DFT results

1. FeMgPd6 [Cmcm]: PET-OMat-S (machine-learned potential) polycrystalline shear wave velocity 2.198 km/s, θD from elastic constants 296.6 K
2. FeMnPtTi [Pmmm]: r²SCAN-L calculated electronic band gap 0.00 eV
3. θ-Al2Cu [I4/mcm], -2.25% [100] uniaxial strain: DFT-HSE06 strain energy per atom 3.783 meV/atom, σ (uniaxial, tension positive) -3.031 GPa
4. AsC2GeMn4 [P-6m2]: DFT (LDA) calculated electronic band gap 0.00 eV
5. CoPt5Zn4 [P4/mmm], +1% biaxial strain parallel to (001), zero out-of-plane strain: r²SCAN+rVV10 net magnetic moment μ 0.25 μ_B/atom
6. TaHf2S2Se4 [P3m1]: rev-vdW-DF2 DOS within ~0.2 eV of EF 0.327 states/eV per atom
7. BaFeP2Pd [F222], in the unit cell of BaFeNiP2: DFT-PBEsol mean nearest-neighbor separation 2.466 Å, average Pd-site bond length (4 nearest neighbors) 2.280 Å
8. CeIn2Li4Y [P4/mmm]: MACE-MPA-0 (machine-learned potential) (remark: without LO-TO splitting) highest-frequency Γ mode without LO–TO splitting 339 1/cm
9. AuIr5 [Cmmm]: DFT (LDA) DOS within ~0.2 eV of EF 1.305 states/eV per atom
10. Na2PdS2 [Cmc21]: DFT (LDA) (remark: doubtful: it includes the strain energy of another functional's geometry) formation energy from the elements -0.94 eV per atom
11. Ge6Se5Te [C2/m], +1.5% [100] uniaxial strain: DFT-r2SCAN lattice constant a 13.50 Å, cell length b 4.019 Å, lattice constant c 11.55 Å, mass per unit volume 5.615 g/cm³, mean nearest-neighbor separation 2.661 Å, shortest bond length from Se to its first coordination sphere 2.555 Å
12. gamma''-NbNi3 [I4/mmm], (001) biaxial strain, ε = +0.75%: DFT-r2SCAN DOS within ~0.2 eV of EF 0.401 states/eV per atom, average Fermi velocity 4.198 10⁵ m/s, strain energy per atom 1.244 meV/atom, average in-plane stress (σxx + σyy)/2 (tensile > 0) 2.349 GPa
13. As4Ga5N [Imm2]: DFT (LDA) DOS within ~0.2 eV of EF 0.021 states/eV per atom
14. I6Pb2Sn [R-3m]: rev-vdW-DF2 calculated electronic band gap 1.91 eV
15. Cu2GeS4Sr [I-42m], in the unit cell of CaCu2GeS4: AK13 calculated minimum direct band gap 2.170 eV
16. SbSe2Sn [P21/m]: DFT (LDA) (remark: doubtful: it includes the strain energy of another functional's geometry) formation energy from the elements -0.25 eV per atom
17. ordered Hf0.25Zr0.75O2 [C2/m], in the unit cell of HfTi3O8: DFT-r2SCAN (remark: doubtful: a control may not isolate what it is meant to, or may not be quite as described) effective mass of electrons 0.68 m0
18. UCo4Al [F-43m]: HISS cell volume per atom 12.4 Å³ per atom
19. CrSbTi [Pnma]: DFT-r2SCAN (remark: doubtful) lowest q = 0 optical phonon frequency ν_opt (minus sign if imaginary) 57.17 1/cm
20. O2Si [P6322], -0.8% [0001] uniaxial strain: WC calculated electronic band gap 5.74 eV [experiment: unstrained O2Si (phase not stated): band gap 9.0 eV (indirect)]
21. BiCl6CsMn [P312]: DFT (LDA) net magnetic moment μ 0.56 μ_B/atom
22. LaLiMg2 [Fm-3m]: DFT-PBEsol DOS within ~0.2 eV of EF 0.615 states/eV per atom, average Fermi velocity 3.368 10⁵ m/s
23. Zr3NbTa6Si8 [P1]: MACE-MPA-0 (machine-learned potential) compression modulus 193 GPa
24. inverse perovskite GeOSr3 [Pnma]: DFT-HSE06 calculated minimum direct band gap 0.859 eV
25. Ge2Pb2Si [R3m]: optB88-vdW DOS within ~0.2 eV of EF 0.293 states/eV per atom
26. Ge8SiC7 [P3m1], at 0.5 GPa: rev-vdW-DF2 cell volume per atom 13.7 Å³ per atom
27. NaZrPO5 [C2/c]: DFT-r2SCAN effective mass of electrons 1.45 m0
28. NiAs-type IrSn, (11-20) biaxial strain, ε = +1.5%: DFT-HSE06 cell volume per atom 19.4 Å³ per atom [experiment: unstrained IrSn (P63/mmc): volume 19.05 Å³/atom (diffraction)]
29. CS2 [R-3m]: r²SCAN+D3(BJ) hole effective mass (harmonic mean over directions) 1.032 m0, elastic stiffness c11 10.15 GPa, elastic stiffness c12 6.01 GPa, elastic stiffness c13 -0.04 GPa, elastic stiffness c33 26.55 GPa
30. Bi2S4Sb [Imma]: PET-OMat-S (machine-learned potential) cell volume per atom 27.1 Å³ per atom
31. 3R-Se2Ta [R3m], P = 6 GPa: r²SCAN+D3(BJ) calculated electronic band gap 0.00 eV [experiment: Se2Ta (R3m) at ambient pressure: band gap 0 eV (a metal, no gap)]
32. Mn3Pt [Pm-3n]: DFT-r2SCAN (remark: not the ground state) mass per unit volume 9.840 g/cm³, mean nearest-neighbor separation 2.549 Å, lattice constant a 4.952 Å, average Mn-site bond length (14 nearest neighbors) 2.878 Å